First-principles data

compound  space group  case  observed  functional  result
Y3Ni2RhSb3  Pnma  (111) surface, no spin  -  r2SCAN meta-GGA  surface energy 1.14 J/m2
B2 YIr  -  -  volume = 19.65 Å³/atom (diffraction)  r2SCAN meta-GGA  V/N 19.9 A^3/atom